Simulation summary

formula & space group & system & method & remark & result & observed \\
\hline
Mg$_{2}$SO & P4/mmm & biaxial ε$_{∥}$ = +1%, (001) plane & PBEsol & - & unit cell dimension a 3.435 Å; lattice parameter c 4.732 Å; mass density 2.874 g cm⁻³; average distance from each atom to its closest neighbor 2.366 Å; shortest center-to-vertex distance in the S coordination polyhedron 2.366 Å; longest S bond length in the first coordination shell 2.429 Å & - \\
PdPb$_{2}$ & I4/mcm & - & r2SCAN & - & V/N 23.7 A^3/atom & volume = 22.95 Å³/atom (diffraction) \\
KH$_{2}$PO$_{3}$S & Cm & +3% biaxial strain in (100), no Poisson relaxation & PBE & doubtful & hole effective mass (harmonic mean over directions) 8.568 m_0 & - \\
WNb$_{3}$ & P4/mmm & - & r2SCAN & - & V/N 17.4 A^3/atom & - \\
Ir$_{2}$PtNiSi$_{4}$ & Pm & +1.2% strain applied along the [100] axis & PBE & - & V/N 14.3 A^3/atom & - \\
monoclinic WO$_{3}$ & P2$_{1}$/c & - & SevenNet-0 (machine-learned potential) & - & V/N 14.5 A^3/atom & volume = 13.24 Å³/atom (diffraction) \\
ordered KTa$_{0.5}$Nb$_{0.5}$O$_{3}$ & P4/mmm & sheared by +3.6% between the [100] and [001] axes & r²SCAN+rVV10 & doubtful & hole effective mass (harmonic mean over directions) 1.529 m_0 & - \\
ordered Ge$_{1.5}$Sn$_{1.5}$N$_{4}$ & P$\bar{6}$ & biaxial ε$_{∥}$ = +2.4%, (0001) plane & PET-MAD-S 1.6 (machine-learned potential) & - & strain energy 13.54 meV per atom; mean biaxial stress (tension positive) 6.358 GPa & - \\
NbMoS$_{2}$Se$_{2}$ & P3m1 & - & PBE+D3(BJ) & - & V/N 19.1 A^3/atom & - \\
PbZrO3 & P4mm & - & revPBE & doubtful: it includes the strain energy of another functional's geometry & enthalpy of formation -2.29 eV/atom & - \\
ZrHf2C2N & P3m1 & on the lattice of TiHf2C2N & PBEsol & - & average distance from each atom to its closest neighbor 2.225 Å; average of the 6 shortest interatomic distances from the Zr site 2.247 Å & - \\
ZrGeO$_{4}$ & P321 & under 0.5 GPa pressure & PBEsol & doubtful & hole effective mass (harmonic mean over directions) 6.656 m_0 & - \\
Fe$_{3}$AlB & Pm$\bar{3}$m & same cell size and shape as Ti$_{3}$AlB & MS2 & - & theoretical E$_{g}$ 0.00 eV & - \\
ordered In$_{0.5}$Ga$_{0.5}$P$_{0.5}$Sb$_{0.5}$ & Pm & -0.75% strain applied along the [100] axis & PET-OMAD-S (machine-learned potential) & - & V/N 26.7 A^3/atom & - \\
ordered LiTa$_{0.5}$Nb$_{0.5}$O$_{3}$ & Pmm2 & - & SevenNet-l3i5 (machine-learned potential) & - & lowest optical phonon frequency at Γ (imaginary shown as negative) 78.36 1/cm & - \\
Fe$_{2}$PtPd$_{9}$ & P4/mmm & - & PBE & - & net spin moment 0.79 μB/atom & - \\
ordered HgSe$_{0.75}$Te$_{0.25}$ & P3m1 & - & Stillinger-Weber (force field) & - & V/N 29.5 A^3/atom & - \\
NbSTe & P-3m1 & - & PBE+D3(BJ) & - & enthalpy of formation -0.76 eV/atom & - \\
ordered Sn$_{0.125}$Si$_{0.875}$C & P3m1 & - & PET-OMAD-S (machine-learned potential) & - & V/N 11.0 A^3/atom & - \\
ordered AgIn$_{0.5}$Al$_{0.5}$O$_{2}$ & P$\bar{6}$m2 & - & PBE & - & mass density 6.588 g cm⁻³; average distance from each atom to its closest neighbor 2.081 Å; unit cell dimension a 3.113 Å; lattice parameter c 25.31 Å; average of the 6 shortest interatomic distances from the In site 2.152 Å & - \\
ordered Ge$_{0.25}$Si$_{0.75}$ & P3m1 & biaxial ε$_{∥}$ = -1.5%, (0001) plane & PBE & without LO-TO splitting & top zone-centre optical mode 497 1/cm & Ge0.25Si0.75 (diamond-type random alloy, Fd-3m): highest zone-centre phonon = 502 cm⁻¹ (film, 300 K, Raman scattering) \\
InB5N3P3 & P3m1 & - & LDA & doubtful: it includes the strain energy of another functional's geometry & enthalpy of formation 0.30 eV/atom & - \\
In2O3 & R3m & - & PET-OMat-S+D3(BJ) (machine-learned potential) & without LO-TO splitting & top zone-centre optical mode 586 1/cm & In2O3 (Ia-3): highest zone-centre phonon = 636 cm⁻¹ (at 10 K, by Raman spectroscopy, on a single crystal) \\
TaSi$_{2}$C$_{3}$ & P3m1 & - & PET-OMat-S (machine-learned potential) & - & compression modulus 197 GPa & - \\